Simulation summary

compound & symmetry & system & theory & remark & result & experiment \\
\hline
TiNb2Pt & Ama2 & - & r2SCAN meta-GGA & - & formation energy -0.59 eV/atom & - \\
BAl4As4Sb & I-4m2 & shear strain of +4.5% between the [100] and [001] directions & DD-PBE0 & - & calculated smallest direct gap 0.898 eV & - \\
BiCuSeO & P4/nmm & +0.75% isotropic strain within the (001) plane & HSE06 hybrid DFT & - & calculated band gap 1.16 eV & unstrained BiCuSeO (tetragonal ZrSiCuAs-type, P4/nmm): band gap = 0.84 eV (powder, UV-Vis-NIR diffuse reflectance) \\
ordered InSb0.75As0.25 & P3m1 & - & r2SCAN+SOC & - & density of states within about 0.2 eV of the Fermi level 0.025 states/eV per atom & - \\
PtSn2 & I4/mcm & - & HSEsol+SOC & - & volume 20.2 Å³/atom & PtSn2 (Fm-3m): volume = 22.19 Å³/atom (diffraction) \\
HgBe4SSe4 & R3m & - & HSE06 hybrid DFT & without LO-TO splitting & highest zone-center phonon frequency 624 cm-1 & - \\
Mo3Pb & Pm-3n & - & DFT (PBEsol) & - & Poisson's ratio (Hill average) 0.319; longitudinal speed of sound in a polycrystal 5.303 km/s; transverse speed of sound in a polycrystal 2.732 km/s; elastic Debye temperature 355.8 K & - \\
ordered Ge0.3Si0.7 & R3m & (0001) biaxial strain, ε_∥ = +1.5%, ε_⊥ = 0 & Tersoff (force field) & - & lowest optical phonon at the zone centre (negative if imaginary) 69.61 cm⁻¹ & - \\
GeSe & Cmc2_1 & using the SiSe cell parameters & N12-SX & - & calculated smallest direct gap 1.453 eV & unstrained GeSe (Pnma): smallest direct gap = 1.15 eV (single crystal, room-temperature absorption) \\
SrInClBr2 & P2_1/m & (001) biaxial strain, ε_∥ = +2.4%, ε_⊥ = 0 & HSE12s & - & calculated band gap 3.77 eV & - \\
ordered Ga0.625Sc0.375N & P3m1 & - & PET-OMAD-S (machine-learned potential) & - & formation energy -1.00 eV/atom & - \\
InGaY2N4 & R3m & +1.2% axial strain in the [11-20] direction & PET-OMAD-S+D3(BJ) (machine-learned potential) & - & energy relative to the unstrained cell 0.880 meV/atom; uniaxial stress, positive in tension 1.489 GPa & - \\
Ni2ScGe2 & I4/mmm & - & MACE-MPA-0 (machine-learned potential) & - & elastic constant C44 44.08 GPa; Poisson's ratio (Hill average) 0.347; longitudinal speed of sound in a polycrystal 5.010 km/s; transverse speed of sound in a polycrystal 2.422 km/s; elastic Debye temperature 328.1 K & - \\
CsRbAuBi & Ama2 & using the CsKAuBi cell parameters & DFT (PBEsol) & without LO-TO splitting & highest zone-center phonon frequency 153 cm-1 & - \\
KLu2NbO6 & R3 & - & DFT (PBEsol) & - & static dielectric constant 15.0 & - \\
half-Heusler HfPdSn & - & -2.4% isotropic strain within the (111) plane & r2SCAN meta-GGA & - & calculated smallest direct gap 1.392 eV & - \\